r2SCAN+rVV10 predicts that tetragonal La₃Mn₄As₃O₄ (P4/mmm) has a volume of 18.6 Å³ per atom.
PBE force theorem, mean field predicts that Mn2Co13Be3Si2 (I4/mmm) (transition: Curie) has a mean-field Curie temperature by the force theorem of 1293 K.
r2SCAN+U gives tetragonal MnMo₂Cl₆ (P4₂/mmc) a largest atomic moment of 4.46 μB, a magnetisation of 0.00 T and a lead of parallel spins over the best other order of -317 meV per magnetic atom.
r2SCAN+U gives tetragonal NaFeO₂ (I-42d) a strain at the best simple match to Ni(001) that keeps its symmetry of 3.4 %.
Measurements on BaFeO2F (6H hexagonal perovskite, P63/mmc) find an ordered moment of 3.65 μB (for Fe, 300 K, neutron powder diffraction). r2SCAN predicts that tetragonal BaFeO₂F (P4/mmm) has a largest atomic moment of 3.78 μB, a magnetisation of 0.00 T and a lead of parallel spins over the best other order of -184 meV per magnetic atom.
r2SCAN predicts that tetragonal Mn₆Co₄Al₅ (I4/mmm) (remark: the magnetic order is undecided) has a net magnetic moment of 0.00 μB per atom.
r2SCAN gives tetragonal SrCoO₂ (P4/nmm) a formation energy of -1.83 eV per atom.
r2SCAN predicts that hexagonal LiF (P6₃/mmc) (remark: the crystal is unstable) has an oxidation limit against Li of 6.29 V.